Simulation summary

At the GGA-PBEsol level, ordered In₀.₅Ga₀.₅F₃ (R3̄, No. 148) shows a conduction-band effective mass of 0.50 m0.
At the GGA-PBEsol level, Y₃ScO₆ (yttrium scandium oxide) (R3, No. 146) (+0.8% uniaxial strain parallel to [0001]) (remark: doubtful) shows a conduction-band effective mass of 0.65 m0.
At the r²SCAN level, Sr2ZrPbO6 (Pmma) shows a conduction-band effective mass of 0.41 m0.
According to r2SCAN+D3(BJ), C₃₁H₁₉N₃ (Cc, No. 9) ((001) plane strained biaxially by -1%) has a conduction-band effective mass of 6.80 m0.
At the DFT-LDA level, C₁₂H₁₂N₂S₂ (P1̄, No. 2) shows a conduction-band effective mass of 1.36 m0.
According to M06-SX, Cs2NaFeBr6 (Fm-3m) (remark: not the ground state; doubtful: the result may have an error that comes from the set-up or the analysis) has a conduction-band effective mass of 0.85 m0.
According to r2SCAN+D3(BJ), C₆H₁₁NSe₅ (P1, No. 1) (at a pressure of 8 GPa) has a conduction-band effective mass of 1.05 m0.
At the GGA-PBEsol level, wurtzite zinc monoselenide (P6₃mc, No. 186) (-2.25% strain along [11̄00], no Poisson relaxation) shows a conduction-band effective mass of 0.10 m0. Experimentally, unstrained ZnSe (F-43m) has an electron mass of 0.17 m_e.
According to r2SCAN+rVV10, C₄Cl₃CoO₄Ge (R3, No. 146) (at a pressure of 1.5 GPa) has a conduction-band effective mass of 1.93 m0.
According to WC, Pb₂ZnMoO₆ (lead zinc molybdenum oxide) (I4/m, No. 87) has a conduction-band effective mass of 1.23 m0.
According to HSE, MgSc2HfO6 (R-3) has a conduction-band effective mass of 2.35 m0.
According to r2SCAN+D3(BJ), oxygen (C2/m, No. 12) (at a pressure of 4.5 GPa) (remark: doubtful) has a conduction-band effective mass of 1.25 m0.
At the r²SCAN level, diindium trioxide (C2/m, No. 12) (at a pressure of 5 GPa) shows a conduction-band effective mass of 0.17 m0. Experimentally, In2O3 (cubic, Ia-3) at ambient pressure has an electron mass of 0.3 m_e.
At the GGA-PBEsol level, GaAlN2 (Cm) shows a conduction-band effective mass of 0.24 m0.
According to GGA-PBEsol, ordered Mg₀.₂₅Cd₀.₂₅Hg₀.₅Se (P1̄, No. 2) ((010) plane strained biaxially by +1.2%) has a conduction-band effective mass of 0.38 m0.
According to GGA-PBEsol, In₄Hf₂PbO₁₂ (indium hafnium lead oxide) (P1, No. 1) has a conduction-band effective mass of 0.27 m0.